Simulation summary

[r2SCAN+U] orthorhombic Fe4O11Sr4 (Cmmm): calculated band gap = 0.00 eV
[hybrid DFT (HSE06)] orthorhombic barium tungstate (Cmcm): calculated band gap = 6.28 eV
[r2SCANh] cubic CdLu2O4 (Fd-3m): calculated band gap = 3.51 eV
[r2SCAN+rVV10] hexagonal Ca4LaSb4 (P6322): calculated band gap = 0.00 eV
[r2SCANh] rhombohedral BaHgO2 (R-3m): calculated band gap = 3.75 eV
[DFT-PBE] monoclinic InPt2Sr2 (C2/c): calculated band gap = 0.00 eV
[DFT (r2SCAN)] half-Heusler LiMgP: calculated band gap = 1.91 eV; vs measured: band gap 2.3 eV (cubic MgAgAs type (C1b, half-Heusler), powder, 300 K, UV-Vis diffuse reflectance)
[r2SCAN+rVV10] tetragonal AsMn2NaTe (I4mm): calculated band gap = 0.75 eV
[r2SCAN+rVV10] trigonal Cd3Cl10P12Si13 (P3): calculated band gap = 0.94 eV
[hybrid DFT (HSE06)] Tl3NbTe4 (P63): calculated band gap = 1.92 eV
[DD-r2SCANH with spin-orbit coupling] monoclinic sodium hafnate (C2/m): calculated band gap = 8.02 eV
[HSE06+D3] monoclinic Ir3PSe4 (Cc): calculated band gap = 0.97 eV
[hybrid DFT (HSE06)] tetragonal lutetium oxyfluoride (I41md): calculated band gap = 5.72 eV
[HSEsol] orthorhombic As2K2Pd (Cmcm): calculated band gap = 1.57 eV
[hybrid DFT (HSE06)] cubic silicon nitride (P-43m): calculated band gap = 4.10 eV; vs measured: Si3N4 (amorphous): band gap 5.0 eV (298 K)
[r2SCAN+U] hexagonal Ba2CrO6Ta (P63/mmc): calculated band gap = 2.71 eV
[hybrid DFT (HSE06)] ZnGaSbTe (P1): calculated band gap = 1.31 eV
[DFT-PBE] cubic FeGa6Lu2 (Fm-3m): calculated band gap = 0.00 eV
[DD-r2SCANH with spin-orbit coupling] hexagonal ordered Ba0.5Sr0.5O (P63/mmc): calculated band gap = 5.36 eV
[r2SCAN+U] orthorhombic Cs4F10Fe3 (Cmce): calculated band gap = 3.09 eV
[hybrid DFT (HSE06)] SrAc2S4 (I-42d): calculated band gap = 3.41 eV
[DFT (r2SCAN)] Zr5Bi3 (P63/mcm): calculated band gap = 0.00 eV
[hybrid DFT (HSE06)] tetragonal thallium indium ditelluride (I-42d): calculated band gap = 1.86 eV; vs measured: TlInTe2 (I4/mcm): band gap 0.86 eV (indirect)
[BEEF-vdW] Zr6FeIn2 (P-62m): calculated band gap = 0.00 eV